Computed values

| Compound | Symmetry | Case | Theory | Remark | Result | experiment |
|---|---|---|---|---|---|---|
| Mg$_{2}$YSi$_{2}$ | P4/mmm | biaxial ε$_{∥}$ = -0.8%, (001) plane | PET-OMAD-S (machine-learned potential) | - | lowest zone-center optical phonon frequency (negative if imaginary) 138.0 1/cm | - |
| anticotunnite Li$_{2}$O | - | - | r2SCAN meta-GGA | - | static k value 13.1 | Li2O (Fm-3m): static permittivity 6 (at 7-15 GHz, before irradiation, microwave cavity perturbation) |
| MgAgCu$_{2}$ | I4/mmm | - | GGA-PBEsol | - | formation energy -0.04 eV per atom | - |
| Mg$_{2}$Cd$_{2}$SeTe$_{3}$ | Fmm2 | - | PBEsol+D3(BJ) | doubtful: it includes the strain energy of another functional's geometry | formation energy -0.57 eV per atom | - |
| beta-FeB | Pnma | - | HSE06 hybrid DFT | doubtful | volume per atom 8.9 Å^3/atom | volume 8.23 Å³/atom (300 K, diffraction) |
| CoAl$_{5}$ | I4/mcm | - | r2SCAN meta-GGA | - | unit-cell parameter a 6.224 angstrom; lattice parameter c 9.474 angstrom; calculated density 3.508 g cm⁻³; mean distance to the closest neighbouring atom 2.488 angstrom | - |
| MgVN2 | R-3m | - | GGA-PBEsol | - | electronic density of states near the Fermi level (within about 0.2 eV) 0.590 states/eV per atom; mean Fermi velocity ⟨v$_{F}$⟩ 2.932 10⁵ m/s; G$_{Hill}$ 170.7 GPa; Young's modulus (Voigt–Reuss–Hill average) 412.3 GPa; second-order elastic constant C$_{11}$ 488.3 GPa; second-order elastic constant C$_{12}$ 107.6 GPa | - |
| Au2HgSiSSe3 | Cm | - | r2SCAN meta-GGA | - | unit-cell parameter a 8.804 angstrom; unit-cell parameter b 7.926 angstrom; lattice parameter c 7.280 angstrom; calculated density 7.288 g cm⁻³; mean distance to the closest neighbouring atom 2.319 angstrom; lattice parameter β (conventional cell) 126.9 ° | - |
| Y$_{3}$PdAg$_{2}$ | P$\bar{3}$m1 | in the unit cell of Y$_{3}$PdZn$_{2}$ | r2SCAN meta-GGA | without LO-TO splitting | highest phonon wavenumber at q = 0 (without LO–TO splitting) 162 1/cm | - |
| ScPt$_{2}$Zn$_{3}$ | P6/mmm | - | HISS | - | lowest zone-center optical phonon frequency (negative if imaginary) 49.58 1/cm | - |
| ordered GaP$_{0.8}$Sb$_{0.2}$ | R3m | - | r2SCAN meta-GGA | - | volume per atom 21.8 Å^3/atom | - |
| LiHfSe2 | P-3m1 | - | SCAN+rVV10 | - | electronic density of states near the Fermi level (within about 0.4 eV) 0.350 states/eV per atom | - |
| Zn$_{5}$Tl$_{2}$S$_{8}$ | I$\bar{4}$m2 | - | GGA-PBEsol | - | volume per atom 21.5 Å^3/atom | - |
| Ag5Zn | Pmmm | - | DFT-LDA | - | electronic density of states near the Fermi level (within about 0.2 eV) 0.229 states/eV per atom | - |
| RuIr$_{3}$ | Pm$\bar{3}$m | - | r2SCAN meta-GGA | - | electronic density of states near the Fermi level (within about 0.2 eV) 0.895 states/eV per atom; mean Fermi velocity ⟨v$_{F}$⟩ 6.657 10⁵ m/s; polarization-averaged intraband plasma energy 10.13 eV; ρ$_{0λ}$ averaged over transport directions 3.998 10⁻¹⁶ Ω m²; relative energy E$_{rel}$ (reference: I4/mmm structure) -0.13 meV per atom | - |
| NaBaOH | P4/nmm | - | revTPSS | - | electron effective mass 0.53 m_0 | - |
| Ti2LiAl3 | Cmmm | on the lattice of Ti2ZnAl3 | MS-B86bl | - | electronic density of states near the Fermi level (within about 0.2 eV) 0.495 states/eV per atom | - |
| In$_{2}$AlGaN$_{2}$Sb$_{2}$ | Pm | - | DFT-LDA | - | formation energy -0.16 eV per atom | - |
| ordered HfS$_{1.5}$Te$_{0.5}$ | P3m1 | - | vdW-DF-C09 | - | formation energy -1.64 eV per atom | - |
| Rb$_{2}$TeS$_{2}$ | Cmc2$_{1}$ | biaxial ε$_{∥}$ = +1%, (001) plane | r2SCAN meta-GGA | - | static k value 8.5 | - |
| SnSe$_{2}$ | R$\bar{3}$m | at 1.5 GPa | vdW-DF-cx | - | volume per atom 25.6 Å^3/atom | SnSe2 (P-3m1) at ambient pressure: volume 25.73 Å³/atom (diffraction) |
| Cd5S2Te3 | R3m | - | HSEsol | - | calculated band-gap energy 0.78 eV | - |
| In$_{2}$SbBi | I$\bar{4}$2d | - | GGA-PBEsol | - | volume per atom 36.3 Å^3/atom | - |
| Sc$_{2}$InGa$_{2}$N$_{5}$ | C2/m | in the unit cell of Sc$_{2}$InAl$_{2}$N$_{5}$ | HISS | - | calculated smallest direct gap 3.947 eV | - |
| HgTe | Pmmn | - | GGA-PBEsol | - | calculated density 7.293 g cm⁻³; mean distance to the closest neighbouring atom 2.785 angstrom; unit-cell parameter a 4.588 angstrom; unit-cell parameter b 14.43 angstrom; lattice parameter c 6.770 angstrom; average distance from the Te site to its 4 nearest neighbors 2.848 angstrom | HgTe (F-43m): density 8.079 g/cm³ (single crystal, 290 K) |
| Be$_{2}$CuInS$_{4}$ | I$\bar{4}$2m | in the unit cell of Be$_{2}$CuGaS$_{4}$ | PBEsol+D3 | - | calculated band-gap energy 1.86 eV | - |
| AgPdZn$_{2}$ | P4/mmm | - | WC | - | electronic density of states near the Fermi level (within about 0.2 eV) 0.333 states/eV per atom | - |
| W$_{2}$Co | Cmmm | - | r2SCAN meta-GGA | - | calculated band-gap energy 0.00 eV | - |
| Ga$_{2}$BAs$_{3}$ | I$\bar{4}$m2 | biaxial ε$_{∥}$ = +1.5%, (001) plane | HSE06 hybrid DFT | - | calculated band-gap energy 1.29 eV | - |
| CaMgBiH | P4/nmm | - | SevenNet-l3i5 (machine-learned potential) | - | lowest zone-center optical phonon frequency (negative if imaginary) 35.74 1/cm | - |
| Zr$_{6}$GaZn | P$\bar{6}$m2 | - | PET-OMat-S (machine-learned potential) | - | lowest zone-center optical phonon frequency (negative if imaginary) 84.55 1/cm | - |
| TiTa$_{4}$Mo | C2/m | uniaxially strained by +0.75% along [100] | EAM (force field) | - | lowest zone-center optical phonon frequency (negative if imaginary) 81.05 1/cm | - |